Computed values

* NaCN$_4$H$_3$O (space group No. 51): rev-vdW-DF2 atomic volume 10 Å3/atom [measured: volume 10.64 Å³/atom (diffraction)]
* GaPbIO6 (space group P312): PBEsol atomic volume 14 Å3/atom
* CaZrNb$_2$O$_8$ (space group No. 119): PBEsol atomic volume 14 Å3/atom
* Zr$_3$CoGe$_2$ (space group No. 62): PBEsol atomic volume 18 Å3/atom
* LaZrCu (space group No. 63): PET-MAD-S 1.6 (machine-learned potential) atomic volume 23 Å3/atom
* Ta$_2$MoSi$_2$ (space group No. 127): MACE-MPA-0 (machine-learned potential) atomic volume 15 Å3/atom
* PdAuSnSb (space group P3m1): SevenNet-l3i5 (machine-learned potential) atomic volume 22 Å3/atom
* ThCuAsO (space group No. 129): PBEsol atomic volume 16 Å3/atom
* AgAuCuSn (space group No. 156): PET-OMat-S (machine-learned potential) atomic volume 20 Å3/atom
* PdAu$_4$Al (space group No. 38): EAM (force field) atomic volume 17 Å3/atom
* Cs$_2$MgZnTl$_2$F$_8$ (space group No. 38): r2SCAN atomic volume 18 Å3/atom
* Na$_2$TaNbO$_6$ (space group No. 146): MACE-MPA-0 (machine-learned potential) atomic volume 12 Å3/atom
* ordered BiI$_{2.5}$Br$_{0.5}$ (space group No. 1): PET-OMAD-S+D3(BJ) (machine-learned potential) atomic volume 37 Å3/atom
* CdZn$_4$S$_2$Se$_3$ (space group No. 44): HSE06 atomic volume 23 Å3/atom
* Ti4NbMoSi2 (space group Pm): PET-MAD-S 1.6 (machine-learned potential) atomic volume 15 Å3/atom
* Zr3TiCo2Ge2 (space group Pm): PET-OMat-S (machine-learned potential) atomic volume 17 Å3/atom
* CuMnBiSe3 (space group P21/m): MACE-MPA-0 (machine-learned potential) (remark: not the ground state) atomic volume 23 Å3/atom
* Ag$_2$Al$_2$S$_3$O (space group No. 5): PBEsol atomic volume 20 Å3/atom
* Ta$_{10}$MoWCo$_8$ (space group No. 139): PBEsol atomic volume 14 Å3/atom
* Cr2SbTe6 (space group P-31m): MACE-MPA-0 (machine-learned potential) (remark: not the ground state) atomic volume 29 Å3/atom
* YTiPd$_6$ (space group No. 25): SevenNet-l3i5 (machine-learned potential) atomic volume 17 Å3/atom
* Sn$_5$PbSe$_8$ (space group No. 12): r2SCAN+rVV10 atomic volume 27 Å3/atom
* ZrCu$_3$ (space group No. 194): PBEsol atomic volume 14 Å3/atom
* ZrTiSnS$_6$ (space group No. 1): PET-OMat-S+D3(BJ) (machine-learned potential) atomic volume 21 Å3/atom